Simulation summary

- Co2Pd2Ni [R3m]: EAM (force field) (remark: without LO-TO splitting) maximum zone-center phonon frequency (no LO-TO splitting) 289 cm⁻¹
- MnCdSe$_{2}$ [P3m1]: DFT (PBEsol) magnetization M 1.2 μB per atom
- MgLiF$_{3}$ [Pm-3m]: HSE06@PBE calculated E$_{g}$^dir 8.520 eV
- In$_{2}$KCl$_{3}$ [Immm]: DFT (PBE) (remark: doubtful) m$_{e}$* 0.50 m_0
- In$_{2}$Ag$_{9}$Au [P4/mmm], +2.4% biaxial strain parallel to (100), zero out-of-plane strain: DFT (PBEsol) mean nearest-neighbour distance 2.916 Å, shortest Au nearest-neighbour distance 2.881 Å, first-shell Au bond distance (max.) 2.964 Å
- MoNbTi$_{2}$Si$_{4}$ [Pmm2]: DFT (PBE) enthalpy of formation -0.4 eV atom⁻¹
- VCoSr$_{2}$O$_{6}$ [P4/mmm], under 8 GPa: DFT-LDA calculated VBM–CBM gap 0.0 eV
- Ni$_{2}$Co$_{3}$Fe [P3m1]: DFT (PBEsol) enthalpy of formation 0.0 eV atom⁻¹
- ordered Sn$_{0.2}$Si$_{0.8}$C [I-4], under 6 GPa: PBE0@PBE calculated E$_{g}$^dir 3.643 eV
- cubic double perovskite GaSr$_{2}$SbO$_{6}$: RPBE m$_{e}$* 0.20 m_0
- calcium metaniobate (CaNb$_{2}$O$_{6}$) [P4$_{2}$/mnm]: r2SCAN meta-GGA average volume per atom 13 Å3/atom; vs expt.: CaNb2O6 (Pbcn): volume 12.41 Å³/atom (diffraction)
- YPb2TaO6 [Amm2], +4.5% uniaxial strain along [010]: r²SCAN+rVV10 calculated E$_{g}$^dir 3.238 eV
- Cr [Im-3m]: DFT-LDA (remark: doubtful) electronic density of states near the Fermi level (within about 0.2 eV) 0.676 states/eV per atom, ⟨v$_{F}$⟩ 5.580 10⁵ m/s, G$_{VRH}$ 134.3 GPa, polycrystalline Young's modulus (Hill) 352.7 GPa, C11 581.5 GPa, C12 180.0 GPa; vs expt.: shear modulus 115 GPa (293 K, isotropic aggregate), Young's modulus 280 GPa (bulk), C11 339.8 GPa (bcc, 298 K), C12 68 GPa (cubic, single crystal, 298 K, adiabatic)
- GaIn$_{3}$PAs$_{3}$ [Pm], under biaxial strain of +2.4% in the (100) plane: r2SCAN meta-GGA average volume per atom 27 Å3/atom
- Mg2HgZnS4 [Cm]: PBE0 calculated VBM–CBM gap 2.9 eV
- Pd$_{3}$Ni$_{5}$ [I4/mmm], under biaxial strain of +0.5% in the (001) plane: DFT (PBE) electronic density of states near the Fermi level (within about 0.2 eV) 1.666 states/eV per atom, spin polarisation near the Fermi level -80.66 %, highest spin moment of any atom 0.854 Bohr magnetons, E$_{strained}$ − E$_{unstrained}$ 0.340 meV/atom, avg. in-plane stress (+ = tension) 1.083 GPa
- Dy2Co3Si5 [C2/c]: DFT (PBE) enthalpy of formation -0.8 eV atom⁻¹
- ordered Hf$_{0.5}$Zr$_{0.5}$N [P4/mmm], +3% biaxial strain parallel to (001), zero out-of-plane strain: SevenNet-l3i5 (machine-learned potential) E$_{strained}$ − E$_{unstrained}$ 37.94 meV/atom, avg. in-plane stress (+ = tension) 15.52 GPa
- NaLaFeTaO6 [F-43m], at 6 GPa: r2SCAN meta-GGA electronic density of states near the Fermi level (within about 0.2 eV) 0.386 states/eV per atom, spin polarisation near the Fermi level -100 %, highest spin moment of any atom 0.911 Bohr magnetons
- W7Mo [C2/m], +2.4% biaxial strain in the (001) plane: r2SCAN meta-GGA calculated VBM–CBM gap 0.0 eV
- Zn4TeSe3 [P-43m]: HSE06 hybrid DFT calculated E$_{g}$^dir 2.170 eV
- NiCo$_{3}$ [P2/m], +1% [001] uniaxial strain: DFT (PBEsol) magnetization M 1.4 μB per atom
- Ge$_{2}$SbGaTe$_{5}$ [P3m1], +1.6% biaxial strain parallel to (0001), zero out-of-plane strain: rev-vdW-DF2 electronic density of states near the Fermi level (within about 0.2 eV) 0.282 states/eV per atom, E$_{strained}$ − E$_{unstrained}$ 4.119 meV/atom, avg. in-plane stress (+ = tension) 1.456 GPa
- 2H-SnS2 [P-3m1], -1.2% biaxial strain in the (0001) plane: PBE+D3(BJ) (remark: without LO-TO splitting) maximum zone-center phonon frequency (no LO-TO splitting) 343 cm⁻¹; vs expt.: unstrained SnS2 (P-3m1): highest zone-centre phonon 339 cm⁻¹ (single crystal, room-temperature far-infrared reflectivity)
- GeSiO4 [I41md], +0.5% biaxial strain in the (001) plane: DFT (PBEsol) calculated VBM–CBM gap 2.9 eV
- PrN [Fm-3m], +0.5% biaxial strain in the (001) plane: SevenNet-0 (machine-learned potential) average volume per atom 18 Å3/atom; vs expt.: unstrained PrN (Fm-3m): volume 16.73 Å³/atom (diffraction)
- ZnCaO$_{2}$ [P-6m2]: rigid-ion Morse (force field) average volume per atom 14 Å3/atom
- GaInPSb [P3m1], under biaxial strain of +2% in the (0001) plane: DFT (PBE) (remark: without LO-TO splitting) maximum zone-center phonon frequency (no LO-TO splitting) 290 cm⁻¹
- Al$_{3}$P$_{2}$As [P3m1]: MACE-MPA-0 (machine-learned potential) bulk modulus 93 GPa
- SnCoNa$_{2}$O$_{4}$ [C2/m], under biaxial strain of -2% in the (001) plane: r²SCAN+rVV10 highest spin moment of any atom 2.550 Bohr magnetons
- C, sheet, +1.6% biaxial strain in its plane: SCC-DFTB+LJ (tight binding) lowest zone-center optical phonon frequency (negative if imaginary) 799.5 cm⁻¹
- Hf$_{2}$PbSiO$_{8}$ [P3m1]: DFT (PBE) m$_{e}$* 0.56 m_0